According to DFT-r2SCAN, B-type dysprosium sesquioxide has a volume of 13.7 Å³ per atom. Experiment gives Dy2O3 (Ia-3) a volume of 15.01 Å³/atom (diffraction).
According to DFT-r2SCAN, CsLa18O27 [C2/m, no. 12] has a formation energy of -3.52 eV per atom.
According to DFT-r2SCAN, TaNbC2 [P63/mmc, no. 194] has a density of 11.07 g/cm³, an energy above competing phases of 13 meV/atom, a cohesive energy of 8.08 eV/atom and a states at Fermi level of 0.22 per eV per atom.
According to DFT-HSE06, Na2Li2Sr2CaSi2N6 [Cm, no. 8] has a calculated least direct gap of 3.46 eV and a calculated band gap with spin-orbit coupling of 3.24 eV.
At the DFT-r2SCAN level, Nb2Pb2C [P-3m1] shows a density of 9.86 g/cm³, a cohesive energy of 5.47 eV/atom and a states at Fermi level of 0.527 per eV per atom.
According to DFT-HSE06, Gd2BeO4 [Pnma, no. 62] has a magnetic moment of 0.00 μB per atom.
According to r2SCAN+rVV10, Li2H4TeO6 [C2/c, no. 15] has a volume of 8.2 Å³ per atom.
At the r2SCAN+rVV10 level, NbO(AsO4) [P4/n, no. 85] shows a magnetic moment of 0.00 μB per atom.
At the DFT-r2SCAN level, Hf9Ti3Os8Pd8 [C2/m, no. 12] shows a magnetic moment of 0.00 μB per atom.
At the r2SCAN+U level, the (112) surface of CuGaAlO4 [P4122] shows a surface energy of 1.41 J/m².
At the DFT-r2SCAN level, LaY3Ge3 [R3c] shows a bulk modulus of 65 GPa.
According to DFT-r2SCAN, the (110) Ce2ThO6 surface [Immm, no. 71] has an ionization energy of 6.39 eV.
At the DFT-r2SCAN level, CoGeTeO6 [P42nm, no. 102] shows a formation energy of -1.35 eV per atom.
According to DFT-r2SCAN, NiPb2Bi2 [P4bm, no. 100] has a formation energy of 0.06 eV per atom.
According to DFT-r2SCAN, the (001) surface of In14CrGe6S28 [P-1] has an ionization energy of 4.81 eV.
At the DFT-r2SCAN level, the (20-1) Nb12O29 surface [C2/m, no. 12] shows a work function of 3.50 eV.
At the r2SCAN+rVV10 level, Ba3TaF11 [Cmcm] shows a density of 6.17 g/cm³ and a cohesive energy of 5.65 eV/atom.
According to DFT-r2SCAN, CdZn2F6 [Pbcn, no. 60] has a shear modulus of 27 GPa and a Young's modulus of 71 GPa.
According to r2SCAN+rVV10, K2OsO3 [Immm, no. 71] has a formation energy of -1.44 eV per atom.
At the G0W0 with spin-orbit coupling level, Li2TeO4 [P4122] shows a calculated band gap of 5.59 eV.
At the r2SCAN+rVV10 level, the (11-21) Ca5As3 surface [P63/mcm, no. 193] shows a work function of 2.61 eV.
At the r2SCAN+rVV10 level, Sc6Sn7Cl32 [P-3, no. 147] shows a density of 2.95 g/cm³, an energy above competing phases of 37 meV/atom and a cohesive energy of 3.90 eV/atom.
According to r2SCAN+rVV10, K2BaGa4Si8Te24 [P422, no. 89] has a volume of 36.0 Å³ per atom.
At the DFT-r2SCAN level, Ti2Ir2SnTe [I-42d] shows a bulk modulus of 164 GPa.
At the DFT-r2SCAN level, LiCa3GdPd11O16 [Cm, no. 8] (remark: the magnetic order is undecided) shows a largest atomic moment of 6.88 μB, a magnetisation of 0.21 T and a lead of parallel spins over the best other order of -3 meV per magnetic atom.
According to DFT-r2SCAN, BaLaNd3Au4 [Pmmn] has a density of 9.05 g/cm³, an energy above competing phases of 33 meV/atom and a states at Fermi level of 0.83 per eV per atom.
At the DFT-r2SCAN level, Zr2TaWC3N [P3m1] shows a formation energy of -0.90 eV per atom.
According to r2SCAN+rVV10, PbSn6GeTe8 [Fm-3m] has a density of 6.68 g/cm³, an energy above competing phases of 13 meV/atom and a cohesive energy of 3.27 eV/atom.
At the HSE06 with spin-orbit coupling level, CsPd2S3 [R-3m, no. 166] shows an excess of the least direct gap over the band gap by HSE06 with spin-orbit coupling of 0.00 eV and a narrowing of HSE06's band gap by spin-orbit coupling of 0.02 eV.
According to DFT-r2SCAN, K4Bi3SbO12 [R-3, no. 148] has a volume of 16.7 Å³ per atom.
According to DFT-r2SCAN, HgZn2BeTe4 [I-42m, no. 121] has a density of 6.23 g/cm³, an energy above competing phases of 9 meV/atom and a cohesive energy of 2.48 eV/atom.
At the r2SCAN+U ΔSCF, scaled to measurement level, RbLuO2 [R-3m, no. 166] shows an estimated energy of Ce³⁺'s lowest 4f-5d absorption of 2.06 eV.